DFT results

Li<sub>6</sub>PS<sub>5</sub>Cl (F-43m); PBEsol; volume: 20.1 Å³/atom
CuGe<sub>2</sub>As<sub>3</sub> (Cc), at 2 gigapascals; MACE-MPA-0 (machine-learned potential); volume: 21.8 Å³/atom
C<sub>26</sub>H<sub>26</sub>S<sub>2</sub> (P-1), at 2 gigapascals; HSE06+D3(BJ) (remark: doubtful: the cell isn't fully relaxed); volume: 8.1 Å³/atom; vs observed: C26H26S2 (P-1) at ambient pressure: volume = 9.44 Å³/atom (120 K, diffraction)
ordered ZnS<sub>0.5</sub>Se<sub>0.5</sub> (R3m), at 3 gigapascals; PBEsol; volume: 19.9 Å³/atom
Ru<sub>3</sub>CoAgAl<sub>4</sub> (Fmm2), under biaxial strain of +1.2% in the (001) plane; r2SCAN; volume: 14.0 Å³/atom
Sr<sub>2</sub>Cr<sub>2</sub>O<sub>5</sub> (Pmmm), ferromagnetic; LDA; volume: 11.8 Å³/atom
Pd<sub>3</sub>Si<sub>4</sub> (R-3m), under biaxial strain of -2.4% in the (0001) plane; PET-MAD-S 1.6 (machine-learned potential); volume: 15.4 Å³/atom
ZrSi<sub>2</sub>GeO<sub>8</sub> (Cm); PBEsol; volume: 10.5 Å³/atom